DFT results

RPBE gives AgCl (F-43m) (+3% uniaxial strain along [110]) an E_strained − E_unstrained of 0.872 meV per atom and an applied uniaxial stress (σ > 0 for tension) of 0.405 GPa.
PBEsol predicts that Ba3ZrSn2O9 (P4/mmm) has a theoretical density of 6.878 g/cm^3, an avg. NN distance rNN of 2.236 Å, a lattice constant a of 4.153 Å, a lattice parameter c of 12.38 Å and an average distance from the Sn site to its 6 nearest neighbors of 2.068 Å.
HSE06@PBE gives cubic AlGa3P4 (P-43m, no. 215) ((001) in-plane biaxial strain of -2.4%) a theoretical electronic band gap of 2.0 eV.
PBEsol gives rhombohedral MnMgSe2 (R3m, no. 160) (remark: not the ground state; doubtful: it includes the strain energy of another functional's geometry) a ΔHf of -0.7 eV/atom.
PBEsol gives CaCl2 (Fm-3m) a frequency of the lowest Γ-point optical mode (negative values denote imaginary frequencies) of 159.0 cm-1 and a relative permittivity εr (electronic contribution, averaged over directions) of 3.223.
r2SCAN predicts that Pb3Pt2S4Se (Cm) has an average DOS within approximately ±0.2 eV of the Fermi level of 0.392 states/eV per atom.
LDA predicts that orthorhombic InAg3O2 (Cmme, no. 67) (under an applied pressure of 8 GPa) has an average DOS within approximately ±0.4 eV of the Fermi level of 0.217 states/eV per atom.
PBE gives tetragonal MnOs4C2P (I4/mcm, no. 140) a largest local magnetic moment (spin contribution) of 2.120 μ_B.
PBE predicts that hexagonal Ni6SiGe2 (P-6, no. 174) has a ΔHf of -0.4 eV/atom.
PBEsol gives tetragonal HfRuPdSi2 (I-4m2, no. 119) (with the lattice vectors of HfRuNiSi2) an average DOS within approximately ±0.2 eV of the Fermi level of 0.354 states/eV per atom, a directionally averaged bare plasma frequency of 5.353 eV, a ħω_p,ab of 4.588 eV, an unscreened plasma frequency along c of 6.624 eV, a ρ0λ averaged over transport directions of 11.59 10⁻¹⁶ Ω m² and a basal-plane ρλ of 14.90 10⁻¹⁶ Ω m².
AM05 predicts that Y2Si2O7 (P21/m) (remark: doubtful: it includes the strain energy of another functional's geometry) has a ΔHf of -3.2 eV/atom.
PBEsol predicts that cubic NbCoPb (F-43m, no. 216) ((110) in-plane biaxial strain of +1.5%) has an E_strained − E_unstrained of 5.527 meV per atom and a mean biaxial stress (tension positive) of 3.414 GPa.
PBE gives elpasolite Cs2LiLaCl6 (Fm-3m, no. 225) (under an applied pressure of 1 GPa) (remark: without LO-TO splitting) a highest-frequency Γ mode without LO–TO splitting of 274 cm-1.
vdW-DF-C09 predicts that cubic WO3 (under uniaxial strain of -2% in the [110] direction) has a theoretical electronic band gap of 0.4 eV. In the lab, unstrained WO3 (phase not stated) shows a band gap of 2.8 eV (indirect, approximate).
PBE+D3(BJ) predicts that Pt4S3Se3Te2 (Pm) has an average distance from the Pt site to its 6 nearest neighbors of 2.550 Å.
HSE06@PBE gives hexagonal SiP2O7 (P6_3/m, no. 176) (relaxed from P63) a theoretical electronic band gap of 8.1 eV.
PBE gives rhombohedral AgIn2 (R3m, no. 160) (under an applied pressure of 0.5 GPa) a lattice constant a of 3.409 Å, a lattice parameter c of 21.03 Å, a theoretical density of 7.943 g/cm^3, an avg. NN distance rNN of 2.963 Å, a smallest first-neighbour distance of indium of 2.961 Å and a distance from In to its farthest first-shell neighbor of 3.409 Å.
MACE-MPA-0 (machine-learned potential) predicts that monoclinic Fe3WSb4 (P2/m, no. 10) (remark: without LO-TO splitting) has a highest-frequency Γ mode without LO–TO splitting of 216 cm-1.
r2SCAN predicts that rhombohedral CdZn4S3Se2 (R3m, no. 160) has a ΔHf of -0.9 eV/atom.
GLLB-SC gives rhombohedral YBiTe3 (R3m, no. 160) a theoretical lowest direct bandgap of 1.527 eV.
HSE06@PBE gives wurtzite CdTe (P6_3mc, no. 186) a theoretical electronic band gap of 1.5 eV. Experimentally, CdTe (P63mc) has a band gap of 1.47 eV (film, UV-Vis absorption).
PBE+D3(BJ) predicts that TiHf3Se4Te4 (P3m1) has an atomic volume of 26 A^3/atom.
PBE gives orthorhombic TaTiN2 (Pmm2, no. 25) a theoretical density of 10.24 g/cm^3 and an avg. NN distance rNN of 2.188 Å.
Tersoff (force field) predicts that trigonal Ge3Si (P3m1, no. 156) (under +4.5% shear between [0001] and [11-20]) (remark: without LO-TO splitting) has a highest-frequency Γ mode without LO–TO splitting of 435 cm-1.